Computed values

Compound; Space group; Case; Method; Remark; Result; experiment
MoO₆W₂; P3̄1m, No. 162; -; MS-PBEl; doubtful: it includes the strain energy of another functional's geometry; formation energy -1.60 eV atom⁻¹; -
Ag₅F₄H; R3̄m, No. 166; -; PBEsol; -; density of electronic states g(E) within roughly 0.2 eV on either side of the Fermi level 0.083 states/eV per atom; -
C₂₈H₁₄Cl₂N₄; P1̄, No. 2; +2.25% equibiaxial strain in (001); rVV10; -; average volume per atom 10.9 A^3/atom; unstrained C28H14Cl2N4 (P-1): volume = 11.19 Å³/atom (274 K, diffraction)
MoO₆Pb₂Zn; I4/m, No. 87; -; WC; doubtful; hole effective mass mh* harmonically averaged over directions 0.564 mₑ; -
CaMgAu4; F-43m; -; HSE06; -; density of electronic states g(E) within roughly 0.2 eV on either side of the Fermi level 0.460 states/eV per atom; -
germanium carbide (GeC); P6₃/mmc, No. 194; -3.6% strain applied along the [0001] axis; GFN1-xTB (tight binding); doubtful: it relaxed to a cell whose proportions differ from the given one's by over 8%; calculated Eg^dir 1.732 eV; -
AlGaLa₂O₆; R3̄, No. 148; -; HSE12s; -; calculated band-gap energy 6.06 eV; -
Ni2Sn3; P-3m1; -; r²SCAN; -; average volume per atom 18.9 A^3/atom; -